Computed values

In the lab, C2N4O4S3 (C2/c) shows b = 8.436 Å (single crystal, 293 K, single-crystal X-ray diffraction, on the paper's own axes). r2SCAN+D3(BJ) gives C2N4O4S3 (space group C2/c) (under an applied pressure of 1.5 GPa) a lattice constant a of 13.25 Å, a lattice constant b of 8.228 Å, a lattice constant c of 8.084 Å, a density of 2.245 g/cm³, a mean distance to the nearest neighbour of 1.378 Å and a shortest distance from S to its first shell of neighbours of 1.558 Å.
r²SCAN gives CaV4O10 (space group Pmm2) (spins ferromagnetic) a lattice constant a of 3.596 Å, a lattice constant b of 11.30 Å, a lattice constant c of 4.726 Å, a density of 3.492 g/cm³ and a mean distance to the nearest neighbour of 1.776 Å.
Experimentally, unstrained GeN2 (Pa-3) has a = 4.67 Å. HSE06 predicts that pyrite-type GeN2 (-3% axial strain in the [111] direction) has a lattice constant a of 4.624 Å, a density of 6.765 g/cm³, a mean distance to the nearest neighbour of 1.617 Å, a shortest distance from Ge to its first shell of neighbours of 1.976 Å, a longest distance from Ge to its first shell of neighbours of 1.998 Å and a mean transverse strain of 0.446 %.
r²SCAN gives NbHfF6 (space group Fm-3m) ((111) in-plane biaxial strain of -1%) a lattice constant a of 8.283 Å, a density of 4.507 g/cm³, a mean distance to the nearest neighbour of 2.026 Å, a shortest distance from F to its first shell of neighbours of 2.012 Å, a longest distance from F to its first shell of neighbours of 2.130 Å and a strain normal to the (111) plane of 2.064 %.